Simulation summary

intermetallic Au7Cd (I4/mmm, tetragonal) by r2SCAN => ρ 17.43 g/cm^3, signed distance to the hull of all other phases (positive above) -2 meV atom⁻¹, E_coh per atom 3.21 eV per atom, density of states at the Fermi level 0.28 per eV per atom
calcium hafnium nitride (CaHf2N2) (R-3m, rhombohedral) by r2SCAN => ρ 9.25 g/cm^3, signed distance to the hull of all other phases (positive above) 44 meV atom⁻¹, E_coh per atom 6.37 eV per atom, density of states at the Fermi level 0.28 per eV per atom
Ca3Cd2Ga9 (Immm) by r2SCAN => ΔEf -0.4 eV per atom
Ba6BiAl(BO3)6 (R-3, rhombohedral) by r²SCAN+rVV10 => B0 86 GPa
K3LaAs2 (Ibam), (141) surface by r2SCAN => surface energy σ 0.3 J m-2
(0001) intermetallic Cs2Pt3 surface (R-3m, rhombohedral) by r2SCAN => surface energy σ 0.0 J m-2
(0001) Zn2Ni(BF4)2F6 surface (R-3, rhombohedral) by r²SCAN+rVV10 => electron affinity χ from a semilocal functional 9.18 eV, semilocal ionization energy 11.15 eV
K3CaY3Sc6Ni6Bi8Se3 (P3m1, trigonal) by r2SCAN => mean atomic volume 27 Å^3/atom
copper aluminum disulfide (Pna21, orthorhombic) by r²SCAN+rVV10 => mean atomic volume 18 Å^3/atom; vs observed: CuAlS2 (I-42d): volume = 18.38 Å³/atom (diffraction)
nickel molybdenum oxide (Ni5Mo7O26) (P2, monoclinic) by r²SCANh => mean atomic volume 12 Å^3/atom
Ba20O19(O2) (I4/m, tetragonal) by r2SCAN => B0 75 GPa
potassium niobium molybdenum sulfide (K2NbMo7S16) (P1, triclinic) by r2SCAN => ΔEf -1.0 eV per atom
palladium chromium oxide (PdCrO4) (Pmn21, orthorhombic) by r2SCAN (remark: the magnetic order is undecided) => largest site-resolved magnetic moment 1.77 Bohr magnetons, magnetization 0.00 T, abs((N_↑ − N_↓)/(N_↑ + N_↓)) at EF 0.00 %, energetic preference for ferromagnetism over the lowest-lying alternative ordering -1.3 meV per magnetic atom
layered perovskite strontium orthotitanate by r2SCAN => ΔEf -3.3 eV per atom; vs observed: formation enthalpy = -2287.4 kJ/mol (298 K)
NiMnF8 (I-4) by r²SCAN+rVV10 => mean atomic volume 11 Å^3/atom
Nb4Pd7Mo8Se8S16 (R3m), (0001) surface, slab: large by the study of adsorption in BEEF-vdW (on RPBE's structures) => Bayesian error estimate σ for the adsorption energy of oxygen (BEEF-vdW) 0.06 eV, Bayesian error estimate for the OOH adsorption energy (BEEF-vdW) 0.31 eV, Bayesian error estimate (BEEF-vdW) for the difference in oxygen and OOH adsorption energies 0.29 eV